First-principles data

| Crystal | Symmetry | experiment | Method | Remark | Result |
|---|---|---|---|---|---|
| triclinic Al₂LiNa₉K₂As₆ | P1 | - | hybrid DFT (HSE06) | - | calculated smallest direct band-gap energy E_g,dir 1.44 eV |
| Mg4V6N12Te | I-43m | - | hybrid DFT (HSE06) | - | calculated smallest direct band-gap energy E_g,dir 2.28 eV |
| cubic barium titanate | Pm3̄m | band gap = 3.41 eV (thermal gap from high-temperature equilibrium conductivity (above 600 C), conductivity minimum vs PO2) | hybrid DFT (HSE06) | - | calculated smallest direct band-gap energy E_g,dir 3.32 eV |
| orthorhombic perovskite samarium scandate | - | SmScO3 (Pnma): band gap = 5.55 eV (film, ellipsometry) | hybrid DFT (HSE06) | 4f levels left out | calculated smallest direct band-gap energy E_g,dir 6.23 eV |
| RbBaSr3MgSbTe4 | P4/nmm | - | hybrid DFT (HSE06) | - | calculated smallest direct band-gap energy E_g,dir 0.81 eV |
| orthorhombic Mg₂KCsH₂F₄ | Pmmm | - | hybrid DFT (HSE06) | - | calculated smallest direct band-gap energy E_g,dir 6.73 eV; calculated band gap including spin-orbit coupling 6.73 eV |
| monoclinic Nb₅Ta₂Zr₅O₅N₁₅ | Cm | - | DFT (r2SCAN) | - | calculated smallest direct band-gap energy E_g,dir 1.83 eV |
| BiTiVO6 | P21212 | - | DFT (r2SCAN) | - | calculated smallest direct band-gap energy E_g,dir 2.87 eV |
| orthorhombic TiAl₂BeO₆ | Pnma | - | hybrid DFT (HSE06) | - | calculated smallest direct band-gap energy E_g,dir 5.19 eV |
| rhombohedral MnNi₃O₆ | R3 | - | r2SCANh | - | calculated smallest direct band-gap energy E_g,dir 1.95 eV; density 5.96 g/cm3; energy above the lowest-energy combination of other phases 24 meV/atom |
| monoclinic SnSbSe₂F | C2/m | - | HSE06+D3 | - | calculated smallest direct band-gap energy E_g,dir 1.11 eV; calculated band gap including spin-orbit coupling 1.05 eV; density 6.02 g/cm3; energy above the lowest-energy combination of other phases 38 meV/atom |
| wurtzite lanthanum nitride | - | - | hybrid DFT (HSE06) | - | calculated smallest direct band-gap energy E_g,dir 2.42 eV; calculated band gap including spin-orbit coupling 2.15 eV |
| monoclinic Be₅MgN₄ | P2/m | - | hybrid DFT (HSE06) | - | calculated smallest direct band-gap energy E_g,dir 4.80 eV; density 2.92 g/cm3 |
| monoclinic Sn₂Mg₂As₃P | C2 | - | hybrid DFT (HSE06) | - | calculated smallest direct band-gap energy E_g,dir 1.49 eV |
| Li6ScGaN4 | I213 | - | hybrid DFT (HSE06) | - | calculated smallest direct band-gap energy E_g,dir 3.71 eV |
| monoclinic SnCdCu₂Te₃S | Cm | - | hybrid DFT (HSE06) | - | calculated smallest direct band-gap energy E_g,dir 0.73 eV |